SbNO [Cc] by evGW0@r2SCAN -> calculated direct gap E$_{g}$,dir 3.670 eV
dizinc titanate (Zn$_{2}$TiO$_{4}$) [Pbam, No. 55] by HSE -> calculated direct gap E$_{g}$,dir 3.917 eV; vs observed: Zn2TiO4 (cubic inverse spinel, Fd-3m): optical gap = 3.44 eV (direct Tauc plot, phase assigned within multiphase powder, diffuse reflectance Tauc plot)
Ba₂OBrI [C2/m, monoclinic], using the Sr₂OBrI cell parameters by HSE -> calculated direct gap E$_{g}$,dir 4.340 eV
RbAlSi [P63/mmc], on the lattice of KAlSi by LDA -> calculated direct gap E$_{g}$,dir 0.376 eV
CsAg$_{2}$RhF$_{6}$ [R-3, No. 148], ε = +1.6% along [11-20], all other strain components zero by HSE12s+SOC -> calculated direct gap E$_{g}$,dir 4.550 eV
Al6PAs5 [P-4m2], at 3 GPa by GW (G0W0@r2SCAN) -> calculated direct gap E$_{g}$,dir 2.190 eV
hafnium tungstate (HfW$_{2}$O$_{8}$) [P-3m1, No. 164], +0.8% (0001) biaxial strain by HSE06+D3 -> calculated direct gap E$_{g}$,dir 5.336 eV, E(ε) − E(0) 0.983 meV atom⁻¹, average in-plane stress (tensile positive) 1.104 GPa
Cd2Al2S2Se3 [P-3m1], on the lattice of Mg2Al2S2Se3 by MGGAC -> calculated direct gap E$_{g}$,dir 2.074 eV
GaOF [R3m, No. 160], under 6 GPa pressure by r2SCAN+D3(BJ) -> calculated direct gap E$_{g}$,dir 4.354 eV
Mg$_{3}$Zn$_{3}$S$_{2}$Te$_{3}$Se [Cm, No. 8], +2% uniaxial strain parallel to [010] by LDA -> calculated direct gap E$_{g}$,dir 1.569 eV
KSr$_{2}$O$_{6}$I [R-3, No. 148], -0.75% (11-20) biaxial strain by DD-RSH-CAM -> calculated direct gap E$_{g}$,dir 7.535 eV
Sc$_{2}$CS [R3m, No. 160] by r²SCAN -> calculated direct gap E$_{g}$,dir 0.874 eV
LuSeO$_{3}$F [P2$_{1}$/m, No. 11] by mBEEF -> calculated direct gap E$_{g}$,dir 4.706 eV
Zn$_{4}$Si$_{3}$GeN$_{8}$ [P1, No. 1], under 6 GPa pressure by GGA-PBEsol -> calculated direct gap E$_{g}$,dir 3.272 eV
huanzalaite (magnesium wolframate) by mBJ -> calculated direct gap E$_{g}$,dir 4.573 eV; vs observed: band gap = 4.95 eV (77 K, excitation threshold of thermally stimulated luminescence)
InAl$_{3}$P$_{2}$As$_{2}$ [R3m, No. 160] by DD-PBE0 -> calculated direct gap E$_{g}$,dir 2.351 eV